When Pd6TiHf [P4/mmm, tetragonal] is calculated with PET-OMat-S (machine-learned potential), the volume is 15.6 Å³ per atom.
When bismuth selenochloride [P21/m, monoclinic] is calculated with LDA, the volume is 28.2 Å³ per atom.
When C6H8I4Hg2N2 [P-1, triclinic] (under an applied pressure of 2 GPa) is calculated with r2SCAN+D3(BJ), the volume is 15.6 Å³ per atom.
When Mg6ZnAl [P4/mmm] is calculated with GGA-PBEsol, the volume is 20.2 Å³ per atom.
When SnCo2Ni5 [I4/mmm, tetragonal] (under an applied pressure of 2.5 GPa) is calculated with MACE-MPA-0 (machine-learned potential), the volume is 11.8 Å³ per atom.
When Cu3MoS4 [P-43m, cubic] is calculated with r²SCAN, the volume is 20.3 Å³ per atom.
We ran PET-OMat-S (machine-learned potential) on PtBaGe [P213, cubic] and found that its volume is 27.0 Å³ per atom. When PtBaGe (P213) is measured, the volume is 25.59 Å³/atom (diffraction).
When C22I14 [C2/m] is calculated with r2SCAN+rVV10, the volume is 23.8 Å³ per atom.
When ZnMg2BN3 [I4/mmm, tetragonal] is calculated with LDA, the volume is 10.2 Å³ per atom.
When VSc2PO8 [I-4m2, tetragonal] (under an applied pressure of 3 GPa) is calculated with PET-OMat-S (machine-learned potential), the volume is 11.3 Å³ per atom.
When VAuTe2 [R-3m, rhombohedral] (under an applied pressure of 15 GPa) is calculated with r²SCAN, the volume is 20.4 Å³ per atom.
We ran PET-OMat-S+D3(BJ) (machine-learned potential) on Ga7InTe3Se5 [P3m1, trigonal] and found that its volume is 27.0 Å³ per atom.
We ran GGA-PBEsol on L12 LaPd3 [Pm-3m] and found that its volume is 17.9 Å³ per atom. In experiments on LaPd3 (Pm-3m), the volume is 18.85 Å³/atom (diffraction).
When InYO2 [Cccm] is calculated with MACE-MPA-0 (machine-learned potential), the volume is 14.8 Å³ per atom.
We ran r²SCAN on Hf5RhRu4 [P4/mmm] and found that its volume is 16.8 Å³ per atom.
We ran PET-OMat-S (machine-learned potential) on Ga2AlN3 [P3m1] (+2% biaxial strain in the (0001) plane) and found that its volume is 11.7 Å³ per atom.
When silver hexafluoroantimonate(V) [Fm-3m, cubic] is calculated with GGA-PBEsol, the volume is 19.7 Å³ per atom. When AgSbF6 (Ia-3) is measured, the volume is 14.70 Å³/atom (diffraction).
When Pd4TiSc3 [I4/mmm, tetragonal] is calculated with r²SCAN, the volume is 17.4 Å³ per atom.
When NbMoNi3Al3 [Pmm2] is calculated with r²SCAN, the volume is 13.4 Å³ per atom.
When LiNbO3-type zinc metastannate is calculated with rigid-ion Morse (force field), the volume is 11.0 Å³ per atom.
We ran r²SCAN on Na2BaGeSSe3 [P1, triclinic] and found that its volume is 26.1 Å³ per atom.
When C14H12O8S4 [P-1, triclinic] is calculated with PET-OMat-S+D3(BJ) (machine-learned potential), the volume is 11.2 Å³ per atom. Measurements on C14H12O8S4 (P-1) find a volume of 11.43 Å³/atom (100 K, diffraction).
When Ga2In5NSb6 [R3m, rhombohedral] is calculated with PET-OMat-S (machine-learned potential), the volume is 31.7 Å³ per atom.
We ran r²SCAN on Ti5Mo4Ni [P4/mmm] and found that its volume is 15.3 Å³ per atom.